Calculated properties

| Compound | Space group | System | experimental value | Method | Remark | Result |
|---|---|---|---|---|---|---|
| Sc2HfIr3(110) slab | P4/mmm | 4.4 Å thick film | - | vdW-DF-cx | doubtful | electronic DOS in a window of about ±0.2 eV centered on the Fermi energy 0.611 states/eV per atom |
| Sr2SnS3Se | Ama2 | neutral hydrogen interstitial (H_i), 28-atom host supercell | - | PBEsol | - | calculated largest eigenvalue gap in the neighborhood of the Fermi level 1.181 eV; calculated HOMO-LUMO gap 0.083 eV |
| NiRhF6 | R-3 | - | - | HSE12s | - | total magnetic moment per atom 0.38 μB per atom |
| Zn6GeO8 | Fm-3m | - | - | PBEsol | - | directionally averaged hole effective mass (harmonic mean) 0.835 mₑ; Hill-averaged shear modulus G_H 62.04 GPa; Young's modulus (Voigt–Reuss–Hill average) 165.4 GPa; elastic stiffness c11 229.7 GPa; elastic stiffness c12 133.3 GPa; elastic stiffness c44 73.44 GPa |
| MgCoO3(0001) slab | R-3 | 9.0 Å thick film | - | r2SCAN | - | mean NN distance 1.878 Å; separation of the film's two opposite outermost atomic planes 6.707 Å; shortest interatomic distance 1.786 Å |
| Sr4Au2N(001) slab | I4/mmm | 15.7 Å thick film | - | HSE06 | - | work function φ 2.58 eV |
| 1T-hafnium ditelluride | P-3m1 | ultrathin sheet, 2L | - | r²SCAN+D3(BJ) | - | cleavage energy E_cl 0.36 J m-2 |
| YScPd2Ga2(11-20) slab | P-3m1 | 8.8 Å thick film | - | MS1 | - | calculated energy band gap 0.00 eV |
| NbSi(001) slab | P2_13 | 5.0 Å thick film | - | HSE12s+SOC | - | work function φ 3.84 eV |
| Ba3Ti4O9 | R-3m | neutral titanium vacancy (V_Ti) (site 2 of 2), 32-atom simulation cell, with respect to the elemental phases | - | PBEsol | - | formation energy 1.94 eV |
| MgIrCoAl(110) slab | F-43m | 4.2 Å thick film | - | HSE06 | - | electronic DOS in a window of about ±0.2 eV centered on the Fermi energy 0.325 states/eV per atom; spin polarization around the Fermi energy -18.16 %; maximum local spin moment 2.003 μ_B |
| Sr3Cd2P4(010) slab | C2/m | 6.4 Å thick film | - | HSEsol | doubtful: the cells may differ in a second way, such as a distortion that only some of them made, so their differences needn't come from the stated change | electron affinity χ 3.37 eV |
| CrCo4Rh4 | Cm | - | - | r2SCAN | - | cell volume per atom 12.7 Å³/atom |
| TiFeIrGa | F-43m | - | - | LDA | - | calculated HOMO-LUMO gap 0.000 eV |
| alpha-copper(I) tetrabromoaluminate | - | - | volume 29.04 Å³/atom (293 K, diffraction) | r2SCAN | - | cell volume per atom 29.2 Å³/atom |
| chalcopyrite CdGeAs2 | I-42d | - | - | PET-MAD-S 1.6 (machine-learned potential) | - | cell volume per atom 25.3 Å³/atom |
| wolframite-type MgWO4 | P2/c | Hf substituting for W, 1 in 8 | - | HSE06 | - | ΔE_sub 1.37 eV |
| Na4InBr5(100) slab | I4/m | 14.4 Å thick film | - | HSE06 | - | calculated energy band gap 2.87 eV |
| CrRh2Co(100) slab | I4/mmm | 3.7 Å thick film | - | PET-OMat-S (machine-learned potential) | - | γ_surf 2.59 J m-2 |
| CuIrGeS4 | Imma | Si substituting for Ge, 1 in 4 | - | sX-LDA | - | calculated largest eigenvalue gap in the neighborhood of the Fermi level 1.246 eV; calculated HOMO-LUMO gap 1.246 eV |
| CoRh2S4 | Fd-3m | - | - | PBEsol | - | electronic DOS in a window of about ±0.4 eV centered on the Fermi energy 0.568 states/eV per atom |
| Ba4PtO6 | R-3c | neutral oxygen vacancy (V_O), 44-atom host supercell | - | evGW@r²SCAN | - | calculated largest eigenvalue gap in the neighborhood of the Fermi level 3.040 eV; calculated HOMO-LUMO gap 3.040 eV |
| AgMnSe2(11-20) slab | P-3m1 | 3.8 Å thick film | - | PBEsol | - | total magnetic moment per atom 1.00 μB per atom |
| BaSrCoWO6 | F-43m | - | - | OFR2 | not the ground state | electronic DOS in a window of about ±0.4 eV centered on the Fermi energy 0.344 states/eV per atom; spin polarization around the Fermi energy -92.14 %; maximum local spin moment 2.602 μ_B |
| BaPtAl2 | Cmcm | neutral aluminum antisite on the platinum site (Al_Pt), 32-atom host supercell | - | r²SCAN+SOC | - | electronic DOS in a window of about ±0.4 eV centered on the Fermi energy 0.486 states/eV per atom |
| Li2BaSiTe4 | I-42m | (100) surface, 3.7 Å film | - | LDA | - | calculated energy band gap 1.51 eV |
| CdGa4Sb4S(11-20) slab | R3m | 4.3 Å thick film | - | r2SCAN | - | ionization potential (IP) 5.17 eV |
| MnHgSe2 | P63/mmc | neutral Hg vacancy, 32-atom cell | - | mBEEF | - | electronic DOS in a window of about ±0.4 eV centered on the Fermi energy 0.199 states/eV per atom; spin polarization around the Fermi energy 68.33 %; total magnetization of the cell 24 μ_B; maximum local spin moment 3.412 μ_B |
| V2CoNi2Si4 | P3m1 | - | - | PBEsol+DMFT | - | largest persistent d-electron local moment in the paramagnet 0.882 μ_B; largest equal-time local magnetic moment of any d shell 2.112 μ_B |
| Zn3Mo2O9 | P2_1/m | lead atom occupying a molybdenum lattice site (Pb_Mo) (site 2 of 2), substituted fraction x = 1/4 | - | r2SCAN | - | a-axis length 7.715 Å; b-axis length 7.117 Å; length of lattice vector c 8.469 Å; average nearest-neighbor distance at the 4-coordinate dopant site 2.081 Å; ΔV_atom/V_atom 0.360 % |
| In3Al2N2P3 | Imm2 | (010) surface, 7.7 Å film | - | WC | - | electron affinity χ 4.23 eV |
| chalcopyrite cadmium germanium phosphide | I-42d | - | Debye temperature 340 K (chalcopyrite) | HSE06 | - | elastic stiffness c44 53.58 GPa; Poisson's ratio from the Hill-averaged bulk and shear moduli 0.272; aggregate compressional wave velocity V_P 5.298 km s⁻¹; polycrystalline shear wave velocity 2.964 km s⁻¹; Debye temperature derived from elastic moduli 348.2 K |